First-principles data

Calculations on Cs2GdHoSe4 (P-3m1) with r2SCAN+rVV10 yield a net magnetic moment excluding Ho 4f moments of 0.00 μB per formula unit.
Calculations on LiCO2Br (Pmmn) with r2SCAN+rVV10 yield a mean Bader atomic volume of lithium of 3.9 Å^3, a mean Bader atomic volume of carbon of 4.7 Å^3, a mean Bader atomic volume of oxygen of 17.5 Å^3 and a mean Bader atomic volume of bromine of 41.0 Å^3.
With r2SCAN+rVV10, we obtain for PuICl2 (Cmcm) a CBM effective mass of 7.40 m_0.
Calculations on EuPtSn (Pnma) with r2SCAN yield an atomic volume of 23.3 Å³/atom.
With r2SCAN, we obtain for Ba4SrSn3O12 (Im-3m) a ⟨q_Bader⟩(Ba) of 1.60 e, a ⟨q_Bader⟩(Sr) of 1.57 e, a ⟨q_Bader⟩(Sn) of 2.54 e and a ⟨q_Bader⟩(O) of -1.30 e.
With GW (G0W0@r2SCAN), we obtain for Ba3In2O6 (I4/mmm) a calculated bandgap of 2.51 eV. When it is measured, the band gap is 2.8 eV (tetragonal, powder).
Calculations on double perovskite Sr2LuTaO6 with r2SCAN yield an atomic volume of 13.8 Å³/atom.
Calculations on La2Pd3GaAs4 (P-4m2) with r2SCAN yield a magnitude of CQ(Ga) of 27.2 MHz and a highest NQR transition frequency for Ga of 13.6 MHz.
With r2SCAN, we obtain for Ag2Zn2Ga (P4/mbm) a ⟨q_Bader⟩(Ag) of -0.30 e, a ⟨q_Bader⟩(Zn) of 0.26 e and a ⟨q_Bader⟩(Ga) of 0.08 e.
Calculations on CaSiO3-walstromite with r2SCAN yield a Si 3p orbital occupancy per atom of 0.9, a VBM-referenced center of mass of the occupied Si 3p partial DOS of -4.02 eV, an O 2p orbital occupancy per atom of 5.2 and a VBM-referenced center of mass of the occupied O 2p partial DOS of -2.19 eV.
Calculations on Sr3LaMn4O12 (P-42m) with r2SCAN+U yield a D(EF) of 0.10 per eV per atom.
Calculations on Ag6ZnAl (P4/mmm) with r2SCAN yield a minimum Ag–Ag interatomic distance of 2.86 Å, a shortest Ag–Al distance of 2.86 Å and a shortest Ag–Zn distance of 2.86 Å.